{"formula": "LiBaGaAl2N4", "sg": "P4_2/m", "xc": "r2SCAN+rVV10", "density [g/cm³]": 4.90, "energy above competing phases [meV/atom]": 43, "cohesive energy [eV/atom]": 4.85}
{"formula": "Mg25SnSe27", "sg": "I4mm", "xc": "hybrid DFT (HSE06)", "calculated band gap [eV]": 1.2}
{"formula": "Ag2S", "sg": "Cmcm", "xc": "DFT (r2SCAN)", "bulk modulus [GPa]": 36}
{"formula": "Ca3Pd2", "sg": "R-3", "xc": "DFT (r2SCAN)", "shear modulus [GPa]": 20, "Young's modulus [GPa]": 51}
{"formula": "Re7MnB16", "sg": "Pmma", "xc": "DFT (r2SCAN)", "volume [Å³ per atom]": 9}
{"formula": "BeAl2SiO6(100) surface", "sg": "P2_1/c", "xc": "DFT (r2SCAN)", "surface energy [J/m²]": 1.3}
{"formula": "Ti3Nb2N6(0001) surface", "sg": "P-3m1", "xc": "PET-MAD, on structures that it relaxed and DFT didn't", "remark": "on (0001), O nearest to Nb, H to N", "barrier to splitting adsorbed H2O by a learned potential, which relaxed the structures [eV]": 0.02}
{"formula": "BeTiN2", "sg": "P3m1", "xc": "DFT (r2SCAN)", "shear modulus [GPa]": 136, "Young's modulus [GPa]": 342}
{"formula": "Lu7AgGe4O20", "sg": "P-1", "xc": "DFT (r2SCAN)", "volume [Å³ per atom]": 13}
{"formula": "ThCr2Si2-type LaIr2Si2(103) surface", "xc": "r2SCAN+rVV10", "surface energy [J/m²]": 1.8}
{"formula": "Mg2Zn", "sg": "P6_3/mmc", "xc": "DFT (r2SCAN)", "density [g/cm³]": 3.24, "energy above competing phases [meV/atom]": 93, "cohesive energy [eV/atom]": 1.62, "states at Fermi level [per eV per atom]": 0.34}
{"formula": "ScNb3C4(010) surface", "sg": "Cmmm", "xc": "DFT (r2SCAN)", "surface energy [J/m²]": 1.6}
{"formula": "K2TaNbO6(001) surface", "sg": "P4/mmm", "xc": "DFT (r2SCAN)", "surface energy [J/m²]": 1.1}
{"formula": "Na4Ag2MnCl8", "sg": "C2/m", "xc": "r2SCAN+rVV10", "remark": "the magnetic order is undecided", "largest atomic moment [μB]": 4.46, "magnetisation [T]": 0.00, "lead of parallel spins over the best other order [meV per magnetic atom]": 0.0}
{"formula": "Fe2TaN3", "sg": "Cmc2_1", "xc": "DFT (r2SCAN)", "calculated band gap [eV]": 0.4}
{"formula": "AuTa14C7S14", "sg": "R-3", "xc": "DFT (r2SCAN)", "calculated band gap [eV]": 0.0}
{"formula": "Ca3Hf5C5O3", "sg": "P4/mmm", "xc": "DFT (r2SCAN)", "density [g/cm³]": 8.99, "energy above competing phases [meV/atom]": 73, "cohesive energy [eV/atom]": 7.10, "states at Fermi level [per eV per atom]": 0.08}
{"formula": "Pb2TeF2", "sg": "I4/mmm", "xc": "r2SCAN+rVV10", "density [g/cm³]": 8.66, "energy above competing phases [meV/atom]": 66, "cohesive energy [eV/atom]": 3.78}
{"formula": "Ba6Nd2YMo3O18", "sg": "C2/m", "xc": "r2SCAN+U", "remark": "4f moments left out", "net magnetic moment [μB per atom]": 0.0}
{"formula": "SiO2", "sg": "Ia-3", "measured": "SiO2 (P42/mnm): optical gap 8.75 eV (single crystal, 290 K, optical absorption threshold)", "xc": "hybrid DFT (HSE06)", "calculated least direct gap [eV]": 7.84}
{"formula": "Zn2PtO4", "sg": "P4_122", "xc": "DFT (r2SCAN)", "net magnetic moment [μB per atom]": 0.0}
{"formula": "WMo", "sg": "Cmmm", "case": "dilute Zn dopant", "xc": "DFT (r2SCAN)", "heat of solution of Zn [eV]": 0.81, "heat of solution of Zn at saturation [eV]": 0.92, "change of volume by one atom of Zn [Å³]": -1.6, "binding energy of Zn with a vacancy [eV]": 0.20}
{"formula": "Ti4Si6SeS", "sg": "Amm2", "xc": "DFT (r2SCAN)", "net magnetic moment [μB per atom]": 0.0}
{"formula": "antiperovskite Co3InN", "xc": "DFT (r2SCAN)", "volume [Å³ per atom]": 11}
{"formula": "Mg31Zn8RuO40", "sg": "P4/m", "xc": "DFT (r2SCAN)", "volume [Å³ per atom]": 9}
{"formula": "Li2Zn5TiS8", "sg": "P-4", "xc": "the RPA on the rivals' mixture (on r2SCAN's orbitals)", "energy above the rivals' mixture by the RPA [meV per atom]": 89}
{"formula": "Tl2ThBr6", "sg": "C2/c", "xc": "r2SCAN+rVV10", "calculated band gap [eV]": 3.3}
{"formula": "B2SeS", "sg": "P3m1", "xc": "optB86b-vdW", "formation energy [eV per atom]": -0.3}
{"formula": "ScAsS", "sg": "Cmce", "xc": "DFT (r2SCAN)", "volume [Å³ per atom]": 18}
{"formula": "TiAu2", "sg": "I4/mmm", "case": "no spin", "xc": "DFT (r2SCAN)", "bulk modulus [GPa]": 169}
{"formula": "GaAl3O6(011) surface", "sg": "Pna2_1", "xc": "DFT (r2SCAN)", "remark": "may be polar", "surface energy [J/m²]": 1.5}
{"formula": "Lu4Hf3S12", "sg": "C2/m", "xc": "hybrid DFT (HSE06)", "calculated least direct gap [eV]": 2.80, "calculated band gap with spin-orbit coupling [eV]": 2.30}